Comparing methods with experiment: transverse speed of sound

### rutile GeO2 (P42/mnm)
| source | value | notes |
|---|---|---|
| DFT (PBEsol) | 4.646 km/s | calculated |
| DFT-LDA | 4.71 km/s | calculated |
| hybrid DFT (HSE06) | 4.925 km/s | calculated |
| lab | 4.9 km/s | rutile, 298 K |
| lab | 4.85 km/s | rutile, polycrystal |

### perovskite RbMnF3
| source | value | notes |
|---|---|---|
| DFT (PBEsol) | 2.634 km/s | calculated |
| PBE+U | 2.843 km/s | calculated |
| DFT (r2SCAN) | 2.788 km/s | calculated |
| lab | 2.811 km/s | perovskite, 300 K, Hill average of measured single-crystal constants, ultrasonic pulse |
| lab | 2.81 km/s | perovskite structure, polycrystal |

### hexagonal WC
| source | value | notes |
|---|---|---|
| DFT (PBEsol) | 4.331 km/s | calculated |
| DFT (PBE) | 4.27 km/s | calculated |
| DFT (r2SCAN) | 4.361 km/s | calculated |
| lab | 4.4 km/s | ceramic, 98.5% dense, sound velocity measurement |
| lab | 3980 m/s, or 3.98 km/s | - |

### zinc-blende ZnSe
| source | value | notes |
|---|---|---|
| DFT (PBE) | 2.31 km/s | calculated |
| DFT (r2SCAN) | 2.41 km/s | calculated |
| DFT (PBEsol) | 2.321 km/s | calculated |
| lab | 2.46 km/s | - |